First-principles data

| crystal | space group | system | method | remark | result | measured |
|---|---|---|---|---|---|---|
| rhombohedral TaNbCN | R3m, #160 | under biaxial strain of -1% in the (10-10) plane | PBEsol | - | unit-cell edge length c 15.22 angstrom; theoretical density 11.64 g/cc; mean NN distance 2.168 angstrom; shortest Nb nearest-neighbour distance 2.157 angstrom; maximum distance from Nb to its first-shell neighbors 2.285 angstrom; εzz (z normal to the (10-10) plane) 0.683 % | - |
| rhombohedral Al5PAs4 | R3m, #160 | under biaxial strain of +1% in the (0001) plane | PET-OMAD-S (machine-learned potential) | - | volume per atom 23 A^3/atom | - |
| Si9C | Cm | - | r²SCAN | doubtful: it includes the strain energy of another functional's geometry | formation energy 0.1 eV per atom | - |
| orthorhombic Ta2W2CN3 | Imm2, #44 | - | SevenNet-0 (machine-learned potential) | - | volume per atom 11 A^3/atom | - |
| O3-NaScO2 | R-3m, #166 | under biaxial strain of -1.5% in the (0001) plane | PBEsol | - | static dielectric constant 15 | - |
| NaNO2 | Imm2 | - | PBEsol | - | volume per atom 13 A^3/atom | volume = 13.00 Å³/atom (30 K, diffraction) |
| orthorhombic NbGe2 | Fddd, #70 | - | PBE | - | volume per atom 17 A^3/atom | - |
| orthorhombic Sr4ZrSn3O12 | Pmmm, #47 | at a pressure of 2 GPa | HSE03 | - | computed direct gap Eg,dir 3.761 eV | - |
| tetragonal NbFeN2 | P-4m2, #115 | - | PBE | doubtful | volume per atom 11 A^3/atom | - |
| rhombohedral In6AlP3Sb4 | R3m, #160 | at a pressure of 1.5 GPa | PBE+D3 | - | computed bandgap 0.0 eV | - |
| orthorhombic SnSSe | Imma, #74 | - | PET-OMat-S (machine-learned potential) | - | volume per atom 26 A^3/atom | - |
| ScInAlN3 | I4mm | - | mBJ | doubtful | electron effective mass 0.47 m_0 | - |